Computed values

Crystal, Space group, Functional, Mean atomic volume [Å^3/atom], expt.
monoclinic ordered PtGe0.125Si0.875, Pm, DFT-r2SCAN, 15.3, -
CsCl-type TiRu, -, DFT-PBEsol, 14.1, volume = 14.42 Å³/atom (diffraction)